First-principles data

| Crystal | Space group | Case | Functional | Remark | Result | experiment |
|---|---|---|---|---|---|---|
| Mg2O3Zn | P-6m2 | +0.5% biaxial strain parallel to (0001) | PET-OMAD-S (machine-learned potential) | - | volume 11.2 Å³ per atom | - |
| Cu2Zn3O5 | Imm2 | - | SevenNet-l3i5 (machine-learned potential) | - | bulk modulus 125 GPa | - |
| Co2NiSi6 | P-3m1 | -1% biaxial strain parallel to (0001) | GFN1-xTB (tight binding) | - | volume 13.8 Å³ per atom | - |
| Ge3N8SiSn2 | Pm | +2% axial strain in the [100] direction | PBEsol | - | calculated band gap 1.34 eV | - |
| tungsten dichloride dioxide | Pmc21 | -3% axial strain in the [100] direction | rev-vdW-DF2 | - | volume 23.1 Å³ per atom | - |
| Ge2Si6TaTi2Zr | C2 | - | SCAN | - | density of states within about 0.4 eV of the Fermi level 0.268 states/eV per atom | - |
| AlAs3Ga2 | Cm | - | PBEsol | - | volume 23.0 Å³ per atom | - |
| GeSi3 | R3m | - | LDA | - | volume 20.1 Å³ per atom | - |
| Ga2N5Sc3 | I4/mmm | - | PBE | without LO-TO splitting | highest zone-center phonon 674 cm⁻¹ | - |
| Pd5SeTl | P4/mmm | keeping the Pd5CaSe lattice | MACE-MPA-0 (machine-learned potential) | - | lowest optical phonon at the zone centre (negative if imaginary) 65.28 cm⁻¹ | - |
| CdSn3O4 | P4mm | - | SCAN | - | hole mass (harmonic mean over directions) 0.861 m_e | - |
| MoO4Ta | P-421m | - | PBEsol | - | density 8.345 g/cm³; mean distance to the nearest neighbour 1.986 Å; lattice constant a 4.899 Å; lattice constant c 5.653 Å; mean distance from the Mo site to its 6 nearest neighbours 2.011 Å | - |
| AlGa2LuO6 | R3 | - | SevenNet-0 (machine-learned potential) | - | volume 10.5 Å³ per atom | - |
| PtS2Se2V | P2/m | - | LDA | doubtful: it includes the strain energy of another functional's geometry | formation energy -0.64 eV per atom | - |
| NiAl2 | Immm | +2.4% shear strain between [010] and [001] | LAK | - | density of states within about 0.2 eV of the Fermi level 0.265 states/eV per atom; mean Fermi velocity 7.490 10⁵ m/s | - |
| PZT 50/50 | I4mm | +1.5% (001) biaxial strain, out-of-plane dimension fixed | PBEsol0 | - | calculated band gap 3.95 eV | - |
| stannite-type CZTS | - | +0.8% axial strain in the [001] direction | r²SCAN | - | energy relative to the unstrained cell 0.208 meV/atom; uniaxial stress, positive in tension 0.439 GPa | - |
| RbCuMnS2 | I-4m2 | -3% biaxial strain in the (001) plane | mBJ | - | magnetic moment 1.00 μB per atom | - |
| W3MoS4Se4 | P3m1 | -3% biaxial strain in the (0001) plane | HSEsol | - | calculated band gap 1.29 eV | - |
| MnNiPd2 | Pmm2 | - | PBE | - | density of states within about 0.2 eV of the Fermi level 1.149 states/eV per atom; mean Fermi velocity 2.299 10⁵ m/s; spin polarisation near the Fermi level -6.95 %; largest spin moment on one atom 3.563 μB | - |
| Co3FeNi | Cm | -2.25% (001) biaxial strain, out-of-plane dimension fixed | PBEsol | - | density of states within about 0.2 eV of the Fermi level 1.037 states/eV per atom; spin polarisation near the Fermi level -53.95 %; largest spin moment on one atom 2.383 μB; mean in-plane stress, positive in tension -13.70 GPa | - |
| SrSnO3 | Imma | -0.75% biaxial strain in the (001) plane | HSE06@PBE | - | calculated band gap 3.17 eV | SrSnO3 (Pnma): optical gap = 3.88 eV (298 K, direct allowed transition, undoped, UV-visible absorption) |
| InCuSnBi | P3m1 | - | PBE | - | formation energy 0.08 eV per atom | - |
| GeHfO8Si2 | Pm | - | PET-OMAD-S+D3(BJ) (machine-learned potential) | - | lowest optical phonon at the zone centre (negative if imaginary) 124.0 cm⁻¹ | - |
| Bi2GeTe4 | - | 2D slab, uniaxially strained by +2% along a shortest lattice vector, transverse dimensions unchanged | PBE | - | energy relative to the unstrained cell 2.038 meV/atom; uniaxial stress, positive in tension 1.485 N/m | - |
| Ge2Sc2Te5 | P3m1 | P3m1-ordered, unlike-pair fraction 36% | rev-vdW-DF2 | - | formation energy -0.70 eV per atom | - |
| wurtzite indium antimonide | - | relaxed from Cmc2_1 | vdW-DF-C09 | - | bulk modulus 42 GPa | InSb (F-43m): bulk modulus = 46.9 GPa |
| CaSeTeZn | R3m | - | PBEsol | - | lowest optical phonon at the zone centre (negative if imaginary) 33.01 cm⁻¹; mean electronic relative permittivity 6.235; long-wavelength refractive index (mean over directions) 2.497 | - |
| Al3In2N5 | R-3m | - | MACE-MPA-0 (machine-learned potential) | - | formation energy -0.53 eV per atom | - |
| CuNi2Sn | R3m | +2% (0001) biaxial strain, out-of-plane dimension fixed | SevenNet-0 (machine-learned potential) | - | energy relative to the unstrained cell 9.149 meV/atom; mean in-plane stress, positive in tension 5.392 GPa | - |
| CaO6Zn5 | P31m | - | PBE | - | volume 13.2 Å³ per atom | - |
| CCeMo2Si2 | P4/mmm | +1% biaxial strain parallel to (110) | PBEsol | - | lattice constant a 4.186 Å; lattice constant c 5.351 Å; density 7.088 g/cm³; mean distance to the nearest neighbour 2.278 Å; shortest distance from Mo to its first shell of neighbours 2.093 Å; longest distance from Mo to its first shell of neighbours 2.093 Å | unstrained CCeMo2Si2 (tetragonal CeCr2Si2C-type, P4/mmm): a = 4.213, c = 5.376 Å |